Q: What does GFN1-xTB (tight binding) give for spinel ZnGa2O4 in Fd-3m (+1% biaxial strain in the (001) plane)?
A: The mean atomic volume is 11.8 Å³ per atom.

Task: estimate the r2SCAN+rVV10 result for PbSe (lead selenide) in P6₃mc, hexagonal.
Answer: mean atomic volume 32.0 Å³ per atom
Experimentally, PbSe (Fm-3m) has a volume of 28.71 Å³/atom (diffraction).

Q: What does r²SCAN give for hexagonal dichromium nitride (under uniaxial strain of -0.8% in the [0001] direction)?
A: The mean atomic volume is 9.5 Å³ per atom.
In the lab, unstrained Cr2N (P-31m) shows a volume of 9.97 Å³/atom (diffraction).

Q: What does PBEsol+SOC give for MoCo5Si4 in P4/mmm?
A: The density of states within about 0.2 eV of the Fermi energy is 0.685 states/eV per atom, the maximum local spin moment is 0.475 Bohr magnetons and the largest orbital moment magnitude on any atom is 0.012 Bohr magnetons.

Task: estimate the HSE06 result for Ti₂NiZn₅ in I4/mmm, tetragonal ((110)-plane biaxial strain: -0.5%).
Answer: density of states within about 0.2 eV of the Fermi energy 0.480 states/eV per atom, strain energy 0.252 meV/atom and mean in-plane stress (negative in compression) -0.580 GPa

Task: estimate the MACE-MPA-0 (machine-learned potential) result for AgCu₂GaTe₄ in I-42m, tetragonal (+2% (001) biaxial strain, out-of-plane dimension fixed).
Answer: strain energy 6.408 meV/atom and mean in-plane stress (negative in compression) 1.711 GPa

Q: What does PBEsol+DMFT give for Co₂Ag₃Ru₃ in Amm2, orthorhombic?
A: The largest local d moment surviving at long times in the paramagnet is 0.602 Bohr magnetons, the largest unscreened (instantaneous) d-shell local moment is 1.606 Bohr magnetons and the m*/m_band is 1.651.

Q: What does PBEsol give for Nb₃B₂ in P4/mbm, tetragonal?
A: The enthalpy of formation is -0.70 eV per atom.